According to DFT (r2SCAN), LiLuPd2 (space group No. 123) has a magnetic moment of 0.0 μB/atom. According to DFT (r2SCAN), C40 tantalum disilicide (space group No. 180) has a signed spin polarisation of the current (majority +, minority −) of 0.0 %, a smallest principal plasma frequency of 3.34 eV, a largest plasma energy ħω_p along any direction of 4.20 eV, a resistivity–MFP product of 19.7 10⁻¹⁶ Ω m², a best-axis ρλ product of 19.5 10⁻¹⁶ Ω m² and a resistivity–mean free path product along the least favorable axis of 20.3 10⁻¹⁶ Ω m². At the r2SCAN+rVV10 level, K2Ni3Te4 (space group No. 69) (remark: without LO-TO splitting) shows a maximum zone-center phonon frequency (no LO-TO splitting) of 266 cm-1. At the DFT (r2SCAN) level, Tl2BaSe2 (space group No. 164) shows an electronic dielectric permittivity εel (r2SCAN meta-GGA) of 6.94. At the a learned potential, on a structure that the potential relaxed and DFT didn't level, bismuth trisulfide (Bi2S3) (space group No. 11) shows a MLIP-relaxed volume (no DFT relaxation) of 25.44 Å3/atom, a MLIP formation energy (MLIP-relaxed structure, no DFT relaxation) of -0.268 eV atom⁻¹ and a machine-learned force field energy above the hull of competing phases (MLFF-optimised geometry, not optimised by DFT) of 41 meV atom⁻¹. When Bi2S3 (Pnma) is measured, the volume is 25.36 Å³/atom (diffraction). When Bi2S3 (bismuthinite, Pnma) is measured, the formation enthalpy is -0.2966 eV/atom. At the r2SCAN+rVV10 level, Y2IrI2 (space group No. 194) shows a signed spin polarisation of the current (majority +, minority −) of 0.0 %, a √⟨v_F²⟩ of 3.71 10⁵ m/s, a resistivity–MFP product of 37.0 10⁻¹⁶ Ω m², a best-axis ρλ product of 29.9 10⁻¹⁶ Ω m² and a largest plasma energy ħω_p along any direction of 2.73 eV. According to r2SCAN+rVV10, Ba2GaAlGe2 (space group P-6m2) has a calculated electronic band gap of 0.0 eV. At the DFT (r2SCAN) level, La2Th2O4Te3 (space group No. 139) shows a formation enthalpy of -3.1 eV atom⁻¹. At the r2SCAN, static, by perturbation theory level, TaH3As2O9 (space group Cc) shows a static Kurtz–Perry coefficient dKP of 2.31 pm/V and a directional maximum of static d_SHG for like polarizations of 3.21 pm/V. According to hybrid DFT (HSE06), KSi2N3 (space group Cmc21) has a magnetic moment of 0.0 μB/atom. At the r2SCAN+rVV10 level, Lu2SnO2 (space group No. 139) shows a crystallographic density Dx of 8.89 g/cm3, an E_hull (compound itself excluded from the hull) of 35 meV atom⁻¹, an E_coh of 6.45 eV atom⁻¹ and a Fermi-level density of states of 0.21 per eV per atom. According to G₀W₀@r2SCAN, LiSrSb (space group No. 62) (start: r²SCAN) has a minimum direct gap from r²SCAN-based G₀W₀ of 1.62 eV and a smallest vertical gap minus band gap by single-shot GW on r2SCAN orbitals of 0.00 eV. According to DFT (r2SCAN), zinc orthosilicate (Zn2SiO4) (space group No. 82) has a magnetic moment of 0.0 μB/atom. According to r2SCAN+rVV10, PdSeS (space group No. 14) has a magnetic moment of 0.0 μB/atom. According to hybrid DFT (HSE06), PbLa2Se4 (space group No. 122) has a formation enthalpy of -1.8 eV atom⁻¹. According to DFT (r2SCAN), Ba2MgMoN4 (space group No. 4) has a mean atomic volume of 18 Å3/atom. At the r2SCAN+rVV10, harmonic level, RhTe2 (space group Pa-3) (element: Te) shows a lowest Γ-point optical phonon frequency (r2SCAN, negative if imaginary) of 68 cm-1, a r2SCAN frequency of the highest-lying Γ phonon before the LO-TO correction of 198 cm-1, a lowest r2SCAN phonon frequency at zone-boundary points q = G/2 (negative if imaginary) of 47 cm-1, a r²SCAN minimum phonon frequency (negative if imaginary, otherwise set to 0) of 0 cm-1, an upper limit of the r2SCAN phonon spectrum of 198 cm-1 and an avg. phonon freq. (DFT, r2SCAN) of 133 cm-1. According to DFT (r2SCAN), dysprosium metaborate (DyB3O6) (space group No. 5) (remark: 4f moments left out) has a magnetic moment of 0.0 μB/atom. At the time-dependent LDA level, C11b FeAl2 shows a main peak position of the TDDFT energy-loss function of 18.8 eV. According to r2SCAN+D4, Li2BiSeBr3 (space group No. 156) has a smallest energy separation to the next band among states near the valence band maximum of 0.65 eV, a smallest principal effective mass of holes of 1.99 m_0, a mh* along the heaviest direction of 7.40 m_0, a splitting between the top two valence bands at the VBM of 0.90 eV and an average in-plane hole effective mass of 1.99 m_0. According to DFT (r2SCAN), Zr3CON (space group No. 44) has a magnetic moment of 0.0 μB/atom. At the DFT (r2SCAN) level, CsAs (space group No. 194) shows a crystallographic density Dx of 3.71 g/cm3, an E_hull (compound itself excluded from the hull) of 69 meV atom⁻¹ and an E_coh of 2.30 eV atom⁻¹. At the DFT (r2SCAN) level, NaTiVO5 (space group No. 9) shows a formation enthalpy of -2.8 eV atom⁻¹. According to DFT (r2SCAN), Ca2NiSe (space group Cmcm) has a solar absorptance of a flat surface of 66 % and a light transmittance τv of a layer of thickness 200 nm under daylight illumination of 0.0 %.